Formula  Symmetry  Case  Functional  Cell volume per atom [Å³/atom]  lab value
monoclinic Ta5NbC3  Cm, monoclinic  -  mBEEF  13.5  -
triclinic FeC2N2S2  P-1, triclinic  -  rVV10  15.6  FeC2N2S2 (C2/m): volume 16.92 Å³/atom (10 K, diffraction)
Li2H4O2BrI  Pmm2  +0.5% uniaxial strain along [001]  r2SCAN  14.3  -
cubic perovskite BaMoO3  Pm-3m  -3% uniaxial strain along [111]  HSE06  12.8  -
NaInSnF6  P312  -  r2SCAN+SOC  18.0  -
Ag2HgSnS2Se2  Fmm2  -2.4% biaxial strain in the (001) plane  r2SCAN  26.0  -
MoGeO2  C2/m  -1% biaxial strain in the (010) plane  HSE06  11.4  -
hexagonal SrCu3Si2  P6/mmm, hexagonal  -  r2SCAN  16.0  -
Ba2SrWO6  Fm-3m  -  optB88-vdW  16.3  -
CrB-type calcium monosilicide  Cmcm, orthorhombic  ε_[100] = -3%, uniaxial  HSE06  23.3  unstrained CaSi (Cmcm): volume 24.22 Å³/atom (diffraction)
orthorhombic LaSCl (lanthanum sulfide chloride)  Pnma, orthorhombic  -  PBEsol  22.9  LaSCl (Pbcm): volume 28.01 Å³/atom (diffraction)
rhombohedral Mg3Al2Se6  R3, rhombohedral  -  PBEsol  26.1  -